Computed values

| formula | space group | measured | functional | result |
|---|---|---|---|---|
| Ruddlesden–Popper NaO4PrTi | - | - | r²SCAN | heat of formation -3.22 eV atom⁻¹ |
| In4LaRh4 | I4/mmm, #139 | - | r²SCAN | magnetic moment per atom 0.00 μB/atom |
| CsFeSiO4 | P63 | - | PBE | ρ 3.75 g/cm³; crystal binding energy relative to isolated atoms 5.33 eV atom⁻¹ |
| Ni4Si2Ta | P42/mnm, #136 | - | r²SCAN | ρ 9.43 g/cm³; energy relative to competing phases 116 meV atom⁻¹; crystal binding energy relative to isolated atoms 5.61 eV atom⁻¹; total DOS at the Fermi energy 0.69 per eV per atom |
| thorium orthogermanate (ThGeO4) | I41/a, #88 | ThGeO4 (I41/amd): volume = 14.24 Å³/atom (diffraction) | r²SCAN | volume per atom 12.8 Å³/atom |
| CaEr2O4 | Fd-3m, #227 | - | r²SCAN | heat of formation -3.71 eV atom⁻¹ |
| hexagonal tricobalt nitride | - | Co3N (hexagonal close-packed): density = 7.92 g/cm³ | r²SCAN | ρ 8.19 g/cm³; energy relative to competing phases 174 meV atom⁻¹; crystal binding energy relative to isolated atoms 4.57 eV atom⁻¹; total DOS at the Fermi energy 0.43 per eV per atom |
| CuF4K | P21/c, #14 | - | r²SCAN | largest site-resolved magnetic moment 1.12 μ_B; μ_0M_s 0.00 T; energy gain of the FM state over the most stable alternative spin configuration -163 meV per magnetic atom |